Calculated properties

MoCrGaC (P3̄m1) by DFT-PBEsol -> D(E) averaged from about 0.2 eV below to about 0.2 eV above EF 0.761 states/eV per atom
AlB2-type CrB2 (P6/mmm) by DFT (LDA) -> D(E) averaged from about 0.2 eV below to about 0.2 eV above EF 0.825 states/eV per atom, average band velocity magnitude at EF 2.994 10⁵ m/s, G_VRH 183.4 GPa, E_VRH 462.8 GPa, stiffness matrix element C11 634.2 GPa, stiffness matrix element C12 214.4 GPa; vs measured: shear modulus = 175 GPa (single crystal, 300 K, rectangular parallelepiped resonance), Young's modulus = 540 GPa, C11 = 583.7 GPa (single crystal, 300 K, rectangular parallelepiped resonance), C12 = 117.3 GPa (single crystal, 300 K, rectangular parallelepiped resonance)